{"compound": "SrCa2MoN4", "space_group": "Pmn21, no. 31", "method": "PBEsol", "remark": "doubtful", "mh* (harmonic average over directions) [mₑ]": 1.697}
{"compound": "C10H6O6", "space_group": "C2/c, no. 15", "method": "rVV10", "remark": "doubtful", "mh* (harmonic average over directions) [mₑ]": 3.497}
{"compound": "Zn2HfSiO6", "space_group": "R3", "method": "r2SCAN", "mh* (harmonic average over directions) [mₑ]": 2.997, "shear modulus (VRH average) [GPa]": 112.4, "Hill-averaged Young's modulus [GPa]": 289.9, "stiffness matrix element C11 [GPa]": 431.6, "stiffness matrix element C12 [GPa]": 180.7}
{"compound": "ordered In0.4Al0.6N", "space_group": "C2/m, no. 12", "system": "(001) in-plane biaxial strain of +2%", "method": "TM", "mh* (harmonic average over directions) [mₑ]": 0.593}
{"compound": "C6Br6", "space_group": "P21/c, no. 14", "method": "HSE06+D3(BJ)", "remark": "doubtful", "mh* (harmonic average over directions) [mₑ]": 1.497}
{"compound": "SrTa2O6", "space_group": "P4/mmm, no. 123", "system": "(001) in-plane biaxial strain of +2%", "method": "MN12-L", "remark": "doubtful", "mh* (harmonic average over directions) [mₑ]": 1.696}
{"compound": "BaIn2SnO6", "space_group": "R-3", "system": "on the lattice of SrIn2SnO6", "method": "HLE17", "remark": "doubtful", "mh* (harmonic average over directions) [mₑ]": 3.426}
{"compound": "Cs2GeClBr3", "space_group": "Immm, no. 71", "system": "(001) in-plane biaxial strain of -2%", "method": "vdW-DF-C09", "mh* (harmonic average over directions) [mₑ]": 0.169}
{"compound": "LiLa2RuO6", "space_group": "P21/c, no. 14", "system": "+2.4% biaxial strain parallel to (001), zero out-of-plane strain", "method": "PBEsol", "remark": "doubtful: the gap is so narrow that the bands may be inverted", "mh* (harmonic average over directions) [mₑ]": 2.232}
{"compound": "Ca3In2O6", "space_group": "I4/mmm, no. 139", "method": "PBEsol", "mh* (harmonic average over directions) [mₑ]": 0.921}
{"compound": "Xe", "space_group": "Im-3m", "method": "SCAN", "remark": "doubtful", "mh* (harmonic average over directions) [mₑ]": 2.092}
{"compound": "scheelite LuNbO4", "system": "(001) in-plane biaxial strain of +2.4%", "method": "SCAN", "remark": "doubtful", "mh* (harmonic average over directions) [mₑ]": 2.150}
{"compound": "Pb2Zn5S4Se3", "space_group": "R3m, no. 160", "method": "r2SCAN", "mh* (harmonic average over directions) [mₑ]": 0.416}
{"compound": "Ba3ZrHf2O9", "space_group": "P4/mmm, no. 123", "system": "at 3 GPa", "method": "r2SCAN", "remark": "doubtful", "mh* (harmonic average over directions) [mₑ]": 1.244}
{"compound": "LaInS2", "space_group": "R-3m, no. 166", "method": "TM", "mh* (harmonic average over directions) [mₑ]": 0.381}
{"compound": "C34H20F4O2", "space_group": "P-1, no. 2", "system": "at 4.5 GPa", "method": "HSE06+D3(BJ)", "remark": "doubtful", "mh* (harmonic average over directions) [mₑ]": 1.392}
{"compound": "C12H6N2O2S", "space_group": "P21/c", "method": "HSE06+D3", "remark": "doubtful: the result may have an error that comes from the set-up or the analysis", "mh* (harmonic average over directions) [mₑ]": 3.798}
{"compound": "HfZr3Se12", "space_group": "Cm", "system": "-3% uniaxial strain along [010]", "method": "r²SCAN+D3(BJ)", "mh* (harmonic average over directions) [mₑ]": 0.451, "energy difference ΔE with respect to the unstrained lattice [meV per atom]": 9.126, "uniaxial stress (+ tensile, − compressive) [GPa]": -4.160}
{"compound": "AgHF2", "space_group": "P63/mmc", "system": "+0.8% biaxial strain in the (0001) plane", "method": "r2SCAN", "remark": "doubtful", "mh* (harmonic average over directions) [mₑ]": 5.521}
{"compound": "SrTeWO6", "space_group": "P3, no. 143", "system": "using the BaTeWO6 cell parameters", "method": "PBEsol", "remark": "doubtful: two programs disagree under PBEsol", "mh* (harmonic average over directions) [mₑ]": 2.999}
{"compound": "Ga2S3", "space_group": "I41md", "system": "+2% uniaxial strain along [001]", "method": "PBEsol", "mh* (harmonic average over directions) [mₑ]": 0.599, "energy difference ΔE with respect to the unstrained lattice [meV per atom]": 1.194, "uniaxial stress (+ tensile, − compressive) [GPa]": 0.979}
{"compound": "Cu2Ga4S6IBr", "space_group": "P1", "system": "at 6 GPa", "method": "PBEsol", "remark": "doubtful", "mh* (harmonic average over directions) [mₑ]": 0.500}
{"compound": "TlZnSbBr6", "space_group": "P312, no. 149", "system": "using the TlCdSbBr6 cell parameters", "method": "PBEsol", "mh* (harmonic average over directions) [mₑ]": 2.880, "shear modulus (VRH average) [GPa]": 5.76, "Hill-averaged Young's modulus [GPa]": 15.15, "stiffness matrix element C11 [GPa]": 29.49, "stiffness matrix element C12 [GPa]": 15.74}
{"compound": "HfSn2S5Se", "space_group": "Cm, no. 8", "method": "r²SCAN+rVV10", "remark": "doubtful", "mh* (harmonic average over directions) [mₑ]": 0.469}
{"compound": "cubic double perovskite ScPb2TaO6", "system": "at 12 GPa", "method": "PBEsol", "mh* (harmonic average over directions) [mₑ]": 0.416}
{"compound": "S", "space_group": "Cmcm", "system": "at 6 GPa", "method": "TASK", "remark": "doubtful", "mh* (harmonic average over directions) [mₑ]": 0.455}
{"compound": "CaIn2GeCl6", "space_group": "R3, no. 146", "method": "HSE06", "remark": "doubtful", "mh* (harmonic average over directions) [mₑ]": 2.583}
{"compound": "BiBr2I", "space_group": "C2/m", "method": "r²SCAN+D3(BJ)", "mh* (harmonic average over directions) [mₑ]": 1.451, "shear modulus (VRH average) [GPa]": 5.56, "Hill-averaged Young's modulus [GPa]": 14.42, "Poisson's ratio νH in the Hill approximation": 0.297}
{"compound": "Ca2AlTaO6", "space_group": "Fm-3m, no. 225", "system": "using the Sr2AlTaO6 cell parameters", "method": "PBEsol", "remark": "doubtful", "mh* (harmonic average over directions) [mₑ]": 1.149}
{"compound": "Pb5SnS3Te3", "space_group": "P3m1, no. 156", "system": "-1.2% uniaxial deformation along [0001]", "method": "r2SCAN", "remark": "doubtful", "mh* (harmonic average over directions) [mₑ]": 0.172}
{"compound": "C3H5N9", "space_group": "P-1, no. 2", "system": "at 1.5 GPa", "method": "GAM", "remark": "doubtful", "mh* (harmonic average over directions) [mₑ]": 5.050}
{"compound": "3R-WS2", "space_group": "R3m, no. 160", "system": "shear strain of +1.5% between the [1-100] and [11-20] directions", "method": "r2SCAN", "mh* (harmonic average over directions) [mₑ]": 0.708, "experimental value": "WS2 (single layer, P63/mmc): hole mass 0.4 m_e (monolayer, film, 110 K, ARPES)"}